Calculated properties

Cs5RbO6 (space group Imm2) by HSE06@PBE -> calculated band gap Eg 3.41 eV
WSSe (space group R3m) by GLLB-SC -> calculated band gap Eg 1.28 eV; vs measured: WSSe (R3m): optical gap 1.77 eV (film, 1 layer, 295 K, micro-photoluminescence peak)
zinc-blende CdSe (space group F-43m), (110) surface, 8.7 Å film by HSE06@PBE -> calculated band gap Eg 2.10 eV; vs measured: bulk CdSe (zincblende, F-43m): band gap 1.7 eV (300 K)
Cs2 F1 I1 (space group P4/mbm), (100) face, 13.1 Å thick film by DFT-HSE06 -> calculated band gap Eg 3.27 eV
MgZnSnGeN4 (space group P1) by PW91 -> calculated band gap Eg 1.21 eV
ordered Na2Se0.5S0.5 (space group P4/mmm) by HSE06@PBE -> calculated band gap Eg 3.17 eV
CdHgZnTe3 (space group P3m1), (11-20) surface, 6.7 Å film by DFT-PBEsol -> calculated band gap Eg 1.31 eV
Ba1 Bi1 Cl1 O2 (space group Cmcm) by r2SCANh -> calculated band gap Eg 4.51 eV; vs measured: band gap 3.71 eV (powder, UV-vis diffuse reflectance)
ZnGeO3 ilmenite, (11-20) face, 7.6 Å thick film by DFT (LDA) -> calculated band gap Eg 1.66 eV
ordered In0.6Al0.4As (space group R3m), (11-20) face, 8.4 Å thick film by DFT-PBEsol -> calculated band gap Eg 1.08 eV
HfTeS2 (space group P21/m) by DFT-PBE -> calculated band gap Eg 0.00 eV
ordered ZnS0.5Se0.5 (space group R3m) by HSE06@PBE -> calculated band gap Eg 2.60 eV
B1 N1 (space group Fmm2), 2D slab, 5 ML by rev-vdW-DF2 -> calculated band gap Eg 3.60 eV; vs measured: B1 N1 (hexagonal, trilayer, P63/mmc): band gap 6.2 eV (few layers, doped, 3 layers, 4.7 K, scanning tunnelling spectroscopy)
ScHf3 (space group P63/mmc), (0001) surface, 10.1 Å film by DFT-PBE -> calculated band gap Eg 0.00 eV
RbYCdAs2 (space group Cmc21) by PBE+rVV10L -> calculated band gap Eg 0.81 eV
thallium selenide (TlSe) (space group I4/mcm), (101) face, 10.3 Å thick film by DFT-PBE -> calculated band gap Eg 0.54 eV; vs measured: bulk TlSe (I4/mcm): band gap 0.74 eV (298 K)
ordered NaBr0.25Cl0.75 (space group Pm-3m) by DFT-PBEsol -> calculated band gap Eg 4.74 eV
alpha-SnO, 2D slab, 3 ML by r2SCAN+rVV10 -> calculated band gap Eg 0.54 eV; vs measured: SnO (P4/nmm): optical gap 4.2 eV (nanostructure, 1 layer, electron energy-loss onset)
F7 Ge1 Tl3 (space group P4/mbm) by HSE06@PBE -> calculated band gap Eg 4.71 eV
InGa2P3 (space group Imm2) by HSE06@PBE -> calculated band gap Eg 2.11 eV
ordered Hf0.5Zr0.5Si, (010) thin film, thickness ≈ 11 Å, indices referred to the ordered cell by DFT-PBEsol -> calculated band gap Eg 0.00 eV
WMoS2Te2 (space group Cm) by HSE06@PBE -> calculated band gap Eg 1.30 eV
InAl2PAs2 (space group Imm2), (100) surface, 8.2 Å film by DFT-HSE06 -> calculated band gap Eg 1.93 eV
zinc-blende MgO, (110) face, 6.4 Å thick film by HSE06@PBE -> calculated band gap Eg 4.56 eV; vs measured: bulk MgO (rocksalt, Fm-3m): band gap 7.67 eV (direct)
B3NP2 (space group Imm2), (100) surface, 7.5 Å film by DFT-HSE06 -> calculated band gap Eg 1.83 eV
KAgO2 (space group P21/c) by WC -> calculated band gap Eg 0.58 eV
YAlO3 (space group R-3c) by DFT-PBEsol -> calculated band gap Eg 5.04 eV
cinnabar (HgS) (space group P3221) by DFT-PBEsol -> calculated band gap Eg 1.02 eV; vs measured: band gap 2.0 eV (hexagonal, 300 K)
Cd1 S1 Se1 Zn1 (space group R3m), (11-20) face, 10.0 Å thick film by HSE06@PBE -> calculated band gap Eg 2.49 eV; vs measured: Cd0.5Zn0.5S0.5Se0.5 (wurtzite, P63mc): band gap 2.45 eV (film, 300 K, optical transmission)
Sn2Si4C3Ge3 (space group Cm) by DFT-PBEsol -> calculated band gap Eg 0.00 eV
niobium carbide (NbC) (space group F-43m), (110) face, 5.1 Å thick film by rev-vdW-DF2 -> calculated band gap Eg 0.00 eV; vs measured: bulk NbC (NaCl type, Fm-3m): band gap 0 eV (a metal, no gap)
PbCl2-type ThS2, (001) face, 12.8 Å thick film by HSE03 -> calculated band gap Eg 2.20 eV